{"compound": "BaMoF6", "space_group": "R-3m", "method": "WC", "largest single-site spin moment (m_max) [Bohr magnetons]": 1.546}
{"compound": "Sc6As2PSb3", "space_group": "C2/m", "method": "DFT (PBEsol)", "lowest q = 0 optical phonon frequency ν_opt (minus sign if imaginary) [cm⁻¹]": 85.79}
{"compound": "L10 VPt", "system": "biaxially strained by -2% in the (001) plane", "method": "LAK", "density of electronic states g(E) within roughly 0.2 eV on either side of the Fermi level [states/eV per atom]": 0.602, "avg. Fermi velocity vF [10⁵ m/s]": 5.137, "strain energy per atom [meV atom⁻¹]": 19.28, "avg. in-plane stress (+ = tension) [GPa]": -10.81}
{"compound": "HfSe2I2", "space_group": "C2/m", "method": "rVV10", "V/N [A^3/atom]": 32.6}
{"compound": "Sn2SiGe2", "space_group": "Imm2", "method": "r2SCAN meta-GGA", "D_calc [g cm⁻³]": 5.088, "nearest-neighbor distance averaged over all atoms [Å]": 2.549, "cell length a [Å]": 4.211, "unit-cell edge length b [Å]": 4.232, "lattice parameter c [Å]": 30.09, "average distance from Si to its 4 nearest neighbors [Å]": 2.508}
{"compound": "BiTeF", "space_group": "P6_3mc", "method": "r²SCAN+D3(BJ)-ATM", "total (electronic + ionic) dielectric constant": 38.1}
{"compound": "MgCd3S3Se", "space_group": "Pm", "method": "r2SCAN meta-GGA", "electron effective mass m* [m₀]": 0.18}
{"compound": "cubic ZnS", "system": "biaxially strained by -1% in the (111) plane", "method": "r2SCAN meta-GGA", "strain energy per atom [meV atom⁻¹]": 2.115, "avg. in-plane stress (+ = tension) [GPa]": -1.658}
{"compound": "CsKCaH4", "space_group": "I4mm", "method": "PET-OMAD-S+D3(BJ) (machine-learned potential)", "elastic modulus C44 [GPa]": 8.95, "VRH Poisson's ratio": 0.221, "aggregate compressional wave velocity VP [km/s]": 3.757, "transverse sound velocity vt of the polycrystalline aggregate [km/s]": 2.248, "elastic Debye temperature θD [K]": 274.6}
{"compound": "CoSn", "space_group": "P21/m", "system": "on the lattice of AuSn", "measured": "unstrained CoSn (P6/mmm): band gap 0 eV (metallic, no gap)", "method": "HSE06 hybrid DFT", "theoretical energy gap [eV]": 0.00}
{"compound": "ZrPt2Se5Te", "space_group": "Cm", "method": "HSE06+D3(BJ)", "theoretical energy gap [eV]": 0.54}
{"compound": "SrAgAsO4", "space_group": "Cmcm", "method": "DFT (PBEsol)", "total (electronic + ionic) dielectric constant": 10.4}
{"compound": "Na2Cu2HfTe4", "space_group": "C2/m", "method": "DFT-LDA", "remark": "doubtful: it includes the strain energy of another functional's geometry", "E_f [eV per atom]": -0.58}
{"compound": "BaPtZn", "space_group": "P6_3/mmc", "method": "SevenNet-l3i5 (machine-learned potential)", "V/N [A^3/atom]": 26.7}
{"compound": "Cs2TiF4Cl2", "space_group": "C2/m", "system": "-1.6% biaxial strain in the (001) plane", "method": "DSH", "theoretical minimum direct band gap [eV]": 8.056}
{"compound": "Mg2CdO3", "space_group": "P-3m1", "system": "external pressure of 2 GPa", "method": "DFT (PBEsol)", "remark": "doubtful", "κL,c(300 K) [W m-1 K-1]": 7.921}